DFT results

DFT-r2SCAN run on Cd3Hg2SeTe4 [R3m, no. 160] (remark: without LO-TO splitting) finished: highest zone-center phonon = 179 cm⁻¹
PET-OMat-S (machine-learned potential) run on titanium molybdenum silicide Ti3MoSi2 [P-3m1, no. 164] (remark: without LO-TO splitting) finished: highest zone-center phonon = 375 cm⁻¹
PBE0 run on Al4PAs2Sb [R3m, no. 160], +1% uniaxial strain along [0001] finished: calculated band gap = 1.7 eV
DFT-HSE06 run on Ti-Pd-In compound Ti6PdIn [Pm-3, no. 200] (remark: doubtful: the average over energy may be far from the value at the Fermi level itself, and can even change the other way) finished: density of states within about 0.2 eV of the Fermi level = 0.499 states/eV per atom
rev-vdW-DF2 run on Pb8S3SeTe4 [R-3m] finished: hole mass (harmonic mean over directions) = 0.120 m_e
DFT-r2SCAN run on KInO2 [R3m] finished: volume = 15 Å³ per atom
r²SCAN+D3(BJ) run on NbSnS2Se2 [P-3m1, no. 164] finished: formation energy = -0.8 eV per atom
SevenNet-l3i5+D3(BJ) (machine-learned potential) run on B4Se4Cl3F [Amm2, no. 38] finished: volume = 24 Å³ per atom
DFT-HSE06 run on sodium molybdenum thallium fluoride NaMoTl2F6 [Fm-3m, no. 225], +1% biaxial strain in the (111) plane finished: volume = 17 Å³ per atom; vs lab value: unstrained NaMoTl2F6 (Fm-3m): volume 16.17 Å³/atom (diffraction)
DFT-HSE06 run on distrontium copper trioxide [Immm, no. 71], +2.4% biaxial strain in the (001) plane, other dimensions held finished: density of states within about 0.2 eV of the Fermi level = 0.088 states/eV per atom, energy relative to the unstrained cell = 10.90 meV/atom, mean in-plane stress, positive in tension = 4.709 GPa
DFT-PBEsol run on V-Pt compound VPt [Cmmm, no. 65] (remark: without LO-TO splitting) finished: highest zone-center phonon = 293 cm⁻¹
AM05 run on scandium orthotantalate [C2/c, no. 15], on the lattice of LuTaO4 finished: calculated band gap = 3.6 eV
DFT-PBEsol run on indium gallium aluminum nitride InGaAlN3 [P3m1, no. 156], -2% biaxial strain in the (11-20) plane finished: energy relative to the unstrained cell = 11.26 meV/atom, mean in-plane stress, positive in tension = -7.210 GPa
DFT-r2SCAN run on Au2Ga2Se3Te [C2, no. 5] finished: formation energy = -0.4 eV per atom
optB88-vdW run on Zr-Ti-W-Mo compound ZrTiW4Mo6 [C2/m, no. 12] finished: density of states within about 0.4 eV of the Fermi level = 0.644 states/eV per atom
DFT-PBEsol run on Mo-W-Al compound MoWAl [I4mm, no. 107] (remark: without LO-TO splitting) finished: highest zone-center phonon = 344 cm⁻¹